Simulation summary

Task: estimate the PBE+D3 result for β-gallium(II) sulfide (biaxially strained by -2.25% in the (0001) plane) (remark: without LO-TO splitting).
Answer: maximum zone-center phonon frequency (no LO-TO splitting) 381 1/cm
In experiments on unstrained GaS (layered hexagonal, P63/mmc), the highest zone-centre phonon is 359 cm⁻¹ (Raman spectroscopy).

Q: What does MACE-MPA-0 (machine-learned potential) give for Ca3LaTaAl3O12 (space group Amm2)?
A: The cell volume per atom is 11.4 Å³ per atom.